DFT results

Compound; Symmetry; Case; Theory; Computed band-gap energy [eV]; observed
rhombohedral HfTiWC2; R3m, no. 160; on the lattice of HfVWC2; DFT-PBE; 0.00; -
rock-salt SrSe; Fm-3m; +4.5% shear strain between [001] and [110]; GW (G0W0 from PBEsol); 3.31; unstrained SrSe (Fm-3m): band gap 3.81 eV (single crystal, optical spectra)
vacancy-ordered double perovskite Cs2SnBr6; -; -; DFT-PBEsol; 1.26; -
tetragonal RbN3; P4/mmm, no. 123; at 4 GPa; DFT-r2SCAN; 4.23; -
zinc-blende ZnS; F-43m, no. 216; -; DFT-PBE; 2.02; band gap 3.6 eV (sphalerite, at Γ)
MgO; -; +2.25% shear strain between [001] and [110]; DFT-PBEsol; 4.54; unstrained MgO (rock salt, Fm-3m): band gap 7.7 eV
Nowotny–Juza LiZnP; -; at 12 GPa; LDA (VWN); 0.92; LiZnP (half-Heusler, F-43m) at ambient pressure: band gap 2.04 eV
Sc3AlN4; I4/mmm; -; DFT-PBEsol; 0.27; -
3R-LaCuO2; -; at 16 GPa; PBE+U; 3.01; -
CdZnSe2; P-4m2; at 6 GPa; DFT-PBEsol; 0.95; CdZnSe2 (alloy, F-43m) at ambient pressure: band gap 2.1 eV (experimental value quoted from Adachi's 2009 compilation)
tetragonal In2BAs3; I-4m2, no. 119; -; DFT-PBEsol; 0.00; -
rock-salt CaSe; Fm-3m, no. 225; +2.25% uniaxial strain along [001], other dimensions held; DFT-HSE06; 3.07; unstrained CaSe (NaCl type, Fm-3m): band gap 3.85 eV (single crystal, 2 K, indirect, X conduction band to Γ valence band)
trigonal ordered In0.5Al0.5N; P3m1, no. 156; -2.4% biaxial strain in the (10-10) plane; HSE06@PBE; 2.14; In0.5Al0.5N (alloy, wurtzite, P63mc): optical gap 2.56 eV (film, sputtered on sapphire, degenerate n-type 10^20-10^21 cm-3, Burstein-Moss shifted)
fluorite-type SrCl2; -; -; DFT-PBE; 5.26; band gap 7.5 eV (Cl K and L2)
trigonal ordered Sc0.5Ga0.5N; P3m1, no. 156; +3% biaxial strain in the (0001) plane, other dimensions held; DFT-HSE06; 2.89; -
tetragonal MgAl2GeN4; I-4, no. 82; on the lattice of MgGa2GeN4; DFT-PBEsol; 2.65; -
rhombohedral MgGeN2; R3m, no. 160; +2.4% biaxial strain in the (0001) plane, other dimensions held; DFT-PBE; 0.00; MgGeN2 (Pna21): band gap 4.28 eV (film, optical transmittance)
orthorhombic ordered Mg0.5Zn0.5S0.5Se0.5; Pmm2, no. 25; +1.6% biaxial strain in the (010) plane; HSE06@PBE; 2.97; -
CaC2-I; I4/mmm, no. 139; -; DFT-HSE06; 2.47; -
rock-salt RbI; Fm-3m, no. 225; at 1 GPa; DFT-HSE06; 5.20; RbI (rocksalt, Fm-3m) at ambient pressure: band gap 6.1 eV
wurtzite InSb; P6_3mc, no. 186; -; SCAN; 0.00; InSb (zinc blende, F-43m): band gap 0.23 eV (literature experimental data extrapolated to 0 K)
trigonal CaMg2As2; P-3m1, no. 164; -; HSE06@PBE; 1.94; -
α-GeTe; R3m, no. 160; -; DFT-PBE; 0.56; optical gap 0.5 eV
Cs2AgInCl6 double perovskite; Fm-3m; -; HSE06@PBE; 2.26; -
wurtzite CdO; -; -; DFT-HSE06; 1.12; CdO (Fm-3m): optical gap 2.5 eV (direct)
Si; -; -; HSE06@PBE; 1.15; band gap 1.12 eV (diamond structure)
vacancy-ordered double perovskite Rb2SnCl6; Fm-3m; at 1.5 GPa; DFT-r2SCAN; 2.94; Rb2SnCl6 (Fm-3m) at ambient pressure: optical gap 4.42 eV (powder, diffuse reflectance)
Hg2SeS; P-4m2; -; PBE0; 0.00; -
cubic LiI; -; -; DFT-PBEsol; 4.31; band gap 6.4 eV
rutile GeO2; P4_2/mnm, no. 136; +1.5% biaxial strain in the (001) plane; PW91; 1.43; unstrained GeO2 (rutile, P42/mnm): band gap 4.68 eV (10 K, optical absorption)
rock-salt TaC; Fm-3m, no. 225; -; TPSS; 0.00; -
tetragonal LiBeAs; P4/nmm, no. 129; on the lattice of LiBeP; HSE06@PBE; 1.63; -